Computed values

Crystal, Symmetry, System, Theory, Remark, Result, expt.
CoAgAl, P3m1, -, DFT-LDA, -, net magnetic moment μ 0.5 μ_B/atom, -
SrSe2, Pnma, -, PBEsol+D3, "doubtful: the k-mesh, or the interpolation on it, may be too coarse", density of states N(E) averaged over approximately E_F ± 0.4 eV 0.061 states/eV per atom, -
MgCd3Te4, Pmm2, -, DFT (PBEsol), -, atomic volume 34 Å^3/atom, -
LaNi2Ge, Cmcm, "+1.6% biaxial strain in (001), no Poisson relaxation", hybrid DFT (HSE06), -, theoretical energy gap 0.0 eV, -
Föppl-structure LiO, -, uniaxial strain ∥ [1-100]: -1.5%, AM05, -, directionally averaged hole effective mass (harmonic mean) 2.684 m₀, -
Ga4As3Bi, P-43m, -, DFT-LDA, -, atomic volume 25 Å^3/atom, -
ordered Mg0.5Zn0.5O, P3m1, uniaxial strain ∥ [11-20]: -3%, LDA+U, -, conduction-band effective mass 0.28 m₀, -
SrMgZnF6, P312, -, SCAN, -, theoretical energy gap 6.0 eV, -
CaLaAuSSe2, Cmcm, external pressure of 2 GPa, hybrid DFT (HSE06), -, theoretical energy gap 2.0 eV, -
rocksalt CdTe, -, "+1.5% biaxial strain in (110), no Poisson relaxation", AM05, -, density of states N(E) averaged over approximately E_F ± 0.2 eV 0.496 states/eV per atom; ⟨v_F⟩ 5.697 10⁵ m/s; elastic strain energy 4.261 meV per atom; mean biaxial stress (tension positive) 1.643 GPa, -
NiCu2Al3, P4/mmm, fixed AuCu2Al3 cell, DFT (r2SCAN), -, density of states N(E) averaged over approximately E_F ± 0.2 eV 0.283 states/eV per atom, -
MgPb4S5, R-3m, -, vdW-DF-cx, -, theoretical minimum direct energy gap 0.651 eV, -
TiMo2S6, P-31m, -, rev-vdW-DF2, -, density of states N(E) averaged over approximately E_F ± 0.2 eV 0.503 states/eV per atom, -
AgNi2InSb, P3m1, -, DFT (PBEsol), -, formation energy per atom -0.1 eV atom⁻¹, -
Fe2Sb3, R-3c, -, SevenNet-0 (machine-learned potential), doubtful: it relaxed to a cell whose proportions differ from the given one's by over 8%, lowest optical phonon frequency at Γ (imaginary shown as negative) 56.31 cm^-1, -
Ba4NiBiO8, Cmmm, uniaxial strain ∥ [001]: +4.5%, AM05, -, density of states N(E) averaged over approximately E_F ± 0.4 eV 0.420 states/eV per atom, -
Zn2Al, Immm, -, DFT-LDA, doubtful, ⟨v_F⟩ 12.87 10⁵ m/s, -
C14H12N2S4, P-1, -, rVV10, -, atomic volume 11 Å^3/atom, -
Pd2CuIn, P4/mmm, -, SCAN, -, density of states N(E) averaged over approximately E_F ± 0.2 eV 0.209 states/eV per atom, -
NbPd2, Immm, external pressure of 9 GPa, DFT (PBEsol), -, density of states N(E) averaged over approximately E_F ± 0.2 eV 0.583 states/eV per atom; ⟨v_F⟩ 5.853 10⁵ m/s, -
CdI2-type SiS2, -, -, optB88-vdW, -, atomic volume 18 Å^3/atom, SiS2 (I-42d): volume 21.34 Å³/atom (diffraction)
C10H10Br6IN2P, C2/m, -, r2SCAN+D3(BJ), -, atomic volume 16 Å^3/atom, -
In2Al10AsP7Sb4, Cm, fixed Ga2Al10AsP7Sb4 cell, hybrid DFT (HSE06), -, theoretical minimum direct energy gap 0.759 eV, -
NiTa2O6, P-421m, -, hybrid DFT (HSE06), -, onset energy of strong light absorption (abs. coeff. 10/μm) 4.828 eV; reflectance (589 nm) 13.93 %; refractive index at 589 nm 2.191; 589 nm extinction coefficient 0.000; refractive index at 193 nm 2.957; 193 nm extinction coefficient 1.153, -